DFT results

compound & symmetry & expt. & method & mean atomic volume [Å^3/atom] \\
\hline
CaMnP2Zn & P3m1 & - & r²SCAN & 19.2 \\
K2MnTe2 & Ibam & volume = 36.25 Å³/atom (diffraction) & r2SCAN+rVV10 & 35.5 \\
AlCl6Sb & P63 & - & r2SCAN+rVV10 & 28.3 \\
PdSnY & Pnma & - & r²SCAN & 22.1 \\
BiH3F6 & R3 & - & HSE & 12.5 \\
AsISe & P21/c & volume = 30.09 Å³/atom (diffraction) & r2SCAN+D4 & 30.9 \\
RbYTe2 & P63/mmc & - & r2SCAN+rVV10 & 36.8 \\
ZrVO3(PO4) & P-3 & - & GGA-PBEsol & 17.6 \\
LiPt2Y & Fm-3m & - & GGA-PBEsol & 17.4 \\
CsFPb2S2 & Cm & - & r²SCAN & 28.4 \\
Ba3S5Ti & Pnma & Ba3S5Ti (I4/mcm): volume = 27.40 Å³/atom (diffraction) & r2SCAN+rVV10 & 28.0 \\
FSTm & P63/mmc & - & r²SCAN & 18.7 \\
scheelite-type CaMoO4 & I41/a & volume = 12.99 Å³/atom (298 K, diffraction) & r2SCAN+rVV10 & 12.8 \\
CuSi13Tc7 & Cc & - & r²SCAN & 13.8 \\
F6NiSr & R-3m & volume = 12.02 Å³/atom (diffraction) & r²SCAN & 12.1 \\
AlSSi & R-3m & - & HSE06+D3 & 20.6 \\
RbTlTi2O5 & Cm & - & r²SCAN & 16.4 \\
GeHg2Te4 & I-4 & - & r2SCAN+rVV10 & 32.6 \\
SbTe3 & R-3m & - & optB86b-vdW & 32.5 \\
AgNaO & I4/mmm & volume = 17.43 Å³/atom (diffraction) & r²SCAN & 17.0 \\
Au5Ca & P6/mmm & - & r²SCAN & 20.6 \\
Mg2Ga5 & I4/mmm & - & r²SCAN & 18.5 \\
Cu3Au-type Mn3Pt & - & volume = 14.08 Å³/atom (diffraction) & GGA-PBE & 12.9 \\
Al3B4N & P3m1 & - & r²SCAN & 9.3 \\
O5SSi & C2/c & - & r2SCAN+rVV10 & 10.0 \\
Bi2NaSc3Te2 & R-3m & - & r2SCAN+rVV10 & 27.7 \\
BiBr & Pnma & BiBr (C2/m): volume = 33.90 Å³/atom (diffraction) & r2SCAN+rVV10 & 34.5 \\
MoO6PbSr2 & Cmc21 & - & r²SCAN & 18.6 \\
CoMoN2 & R3m & - & r²SCAN & 9.5 \\
AlAuZn & F-43m & - & r²SCAN & 18.1 \\
Ag2RaRb4Sr & R3m & - & r2SCAN+rVV10 & 62.9 \\
NbPt & P4/mmm & - & r²SCAN & 16.1 \\